Simulation summary

Task: estimate the HSE06 hybrid DFT result for BaNiF6 in R-3m (+3% biaxial strain in the (0001) plane).
Answer: a 7.588 Å, lattice constant c 6.909 Å, mass density 4.482 g/cm^3, mean nearest-neighbour distance 1.904 Å, shortest Ba–neighbor distance in the first coordination shell 2.794 Å and largest Ba–ligand distance in the first coordination shell 2.953 Å

In the lab, La2IrIn8 (P4/mmm) shows a = 4.703, c = 12.36 Å (powder X-ray diffraction of In-flux-grown crystals).
Q: What does r2SCAN meta-GGA give for tetragonal La2IrIn8 in P4/mmm (uniaxial strain ε = +2% along [110])?
A: The a is 4.765 Å, the lattice constant c is 12.37 Å, the mass density is 8.214 g/cm^3, the mean nearest-neighbour distance is 3.082 Å, the shortest In–neighbor distance in the first coordination shell is 2.794 Å and the largest In–ligand distance in the first coordination shell is 3.413 Å.

When CuAlTe2 (I-42d) is measured, a = 5.976, c = 11.8 Å (chalcopyrite, 298 K) and the density is 5.5 g/cm³ (chalcopyrite).
Task: estimate the HSE06 hybrid DFT result for chalcopyrite CuAlTe2.
Answer: a 6.071 Å, lattice constant c 12.01 Å, mass density 5.186 g/cm^3, mean nearest-neighbour distance 2.613 Å, shortest Al–neighbor distance in the first coordination shell 2.633 Å and largest Al–ligand distance in the first coordination shell 2.633 Å

In experiments on NbS3 (P-1), a = 4.963, b = 6.73, c = 9.144 Å (single crystal, single-crystal X-ray diffraction, on the paper's own axes). In experiments on unstrained NbS3 (distorted ZrSe3 type, P-1), the density is 4.143 g/cm³.
Q: What does HSE06+D3 give for NbS3-I ((001) biaxial strain, ε = +1.6%)?
A: The a is 5.028 Å, the b is 6.795 Å, the lattice constant c is 9.181 Å, the mass density is 4.033 g/cm^3, the mean nearest-neighbour distance is 2.230 Å and the shortest S–neighbor distance in the first coordination shell is 1.990 Å.